DFT results

tetragonal tungsten silicide, under biaxial strain of -3.6% in the (001) plane by r2SCAN (remark: doubtful: differences from other cells or methods may come from unequal k-meshes, smearings or other settings; without LO-TO splitting) => highest Γ-point phonon frequency 453 cm⁻¹ [experimental value: WSi2 (I4/mmm): highest zone-centre phonon = 450 cm⁻¹ (film, Raman scattering)]
NaYAsBr (space group R3m), at 8 GPa by PET-OMAD-S (machine-learned potential) (remark: without LO-TO splitting) => highest Γ-point phonon frequency 238 cm⁻¹
AlGaP$_2$ (space group P-4m2), -0.75% strain applied along the [110] axis by PET-OMAD-S (machine-learned potential) (remark: without LO-TO splitting) => highest Γ-point phonon frequency 427 cm⁻¹
wurtzite magnesium telluride, +2.4% strain applied along the [0001] axis by PBE+D3 (remark: without LO-TO splitting) => highest Γ-point phonon frequency 264 cm⁻¹